Calculated properties

- ordered Mg$_{0.75}$Cd$_{0.25}$O (Pm$\bar{3}$m), +2% biaxial strain in the (001) plane, other dimensions held: PBEsol (remark: doubtful) hole effective mass (harmonic mean over directions) 0.617 m_e
- Mo1 Si8 Ta1 W2 (P2/m): r²SCAN average DOS within approximately ±0.4 eV of the Fermi level 0.220 states/eV per atom
- Co1 Pd1 (P$\bar{6}$m2), +2.4% uniaxial strain along [11-20]: PBEsol net magnetization 1.11 μ_B/atom; vs measured: unstrained Co1 Pd1 (Fm-3m): saturation moment per atom 1.16 μB (extrapolated to 0 K and infinite field, magnetic induction)
- O8 Si3 Zr1 (P2/m): LDA volume 8.9 Å³/atom
- InNaO (P4/mmm), +1.5% biaxial strain in the (001) plane: CHGNet 0.3.0 (machine-learned potential) strain energy per atom 1.588 meV atom⁻¹, average in-plane stress (tensile positive) 0.929 GPa
- H1 I2 Mg1 Na1 (P2/m): SevenNet-0+D3(BJ) (machine-learned potential) formation energy per atom -1.01 eV atom⁻¹
- ordered Cd$_{0.5}$Zn$_{0.5}$Te (P3m1): GLLB-SC electron band mass 0.10 m_e
- Ni3 O5 Si1 (P4/nmm): PBE+U volume 10.5 Å³/atom
- Ge1 N2 O1 Si1 (P2$_{1}$), -2% uniaxial strain along [010]: PBEsol average transverse strain 0.288 %
- Ti3TaSi8 (Cm): PBE mean distance between the tantalum site and the 10 closest atoms 2.700 angstrom
- Ga1 Ge2 Sb1 Te5 (P3m1), -2% biaxial strain in the (0001) plane: PBE+rVV10L average DOS within approximately ±0.2 eV of the Fermi level 0.331 states/eV per atom, strain energy per atom 5.202 meV atom⁻¹, average in-plane stress (tensile positive) -1.499 GPa
- beta-MgPd3 (Pm-3m): PBEsol formation energy per atom -0.46 eV atom⁻¹
- Al4 N1 P1 Sb2 (R3m): MACE-MPA-0 (machine-learned potential) volume 21.8 Å³/atom
- LaBiFe2O6 (R3), spins alternating (0001) planes: rVV10+U net magnetization 0.00 μ_B/atom
- In3GaSe3S, sheet, +0.75% biaxial strain in its plane: PBEsol strain energy per atom 0.779 meV atom⁻¹, average in-plane stress σ$_{2D}$ (+ tensile, − compressive) 0.555 N/m
- hexagonal BaVS3 (P63/mmc): MACE-MPA-0 (machine-learned potential) volume 22.0 Å³/atom; vs measured: volume 21.97 Å³/atom (diffraction)
- Mg7 Mn1 (Fm$\bar{3}$m), on the lattice of Mg7Ti: MACE-MPA-0 (machine-learned potential) polycrystalline longitudinal elastic wave velocity v$_{l}$ 5.468 km/s, polycrystalline transverse sound velocity 2.935 km/s, Debye temperature from elastic wave velocities 348.6 K
- ordered ZnS$_{0.4}$Se$_{0.4}$Te$_{0.2}$ (I$\bar{4}$m2): PBE a-axis lattice constant 4.050 angstrom, lattice parameter c 28.38 angstrom, ρ$_{calc}$ 4.828 g/cc, avg. NN distance r$_{NN}$ 2.453 angstrom
- ordered HgS$_{0.5}$Se$_{0.5}$ (P$\bar{4}$m2): PET-MAD-S 1.6 (machine-learned potential) (remark: without LO-TO splitting) top zone-centre optical mode 217 cm^-1
- ordered TiS$_{1.5}$Se$_{0.5}$ (P3m1): PBE+D3(BJ) average DOS within approximately ±0.2 eV of the Fermi level 0.221 states/eV per atom, Hill shear modulus 33.95 GPa, polycrystalline Young's modulus (Hill) 81.43 GPa, elastic stiffness coefficient c$_{11}$ 137.8 GPa, elastic stiffness coefficient c$_{12}$ 27.78 GPa, elastic stiffness coefficient c$_{13}$ 14.13 GPa
- Al2 Sc1 Ta1 (Pmn2$_{1}$), -2% biaxial strain in the (001) plane: PBE average DOS within approximately ±0.2 eV of the Fermi level 0.664 states/eV per atom
- ordered Mg$_{0.25}$Hg$_{0.25}$Zn$_{0.5}$S (P3m1), +2.4% biaxial strain in the (0001) plane, other dimensions held: PBE+D3 calculated minimum direct band gap 0.852 eV
- Co3 Fe2 Ni3 (Pmmm), +3% biaxial strain in the (001) plane: PBE calculated E$_{g}$ 0.00 eV
- VPtSe4 (P2/m), at 6 GPa: PBEsol a-axis lattice constant 5.124 angstrom, b 3.493 angstrom, lattice parameter c 6.173 angstrom, ρ$_{calc}$ 8.446 g/cc, avg. NN distance r$_{NN}$ 2.465 angstrom, mean distance between the selenium site and the 3 closest atoms 2.480 angstrom